Simulation summary

Zr3GeO8 [I-42m], +1% uniaxial deformation along [100] by SevenNet-l3i5+D3(BJ) (machine-learned potential) -> volume 11.2 Å³/atom; vs expt.: unstrained Zr3GeO8 (I-42m): volume = 10.91 Å³/atom (diffraction)
MnSbS3 [R-3], -0.8% (0001) biaxial strain by rVV10 -> strain normal to the (0001) plane 0.705 %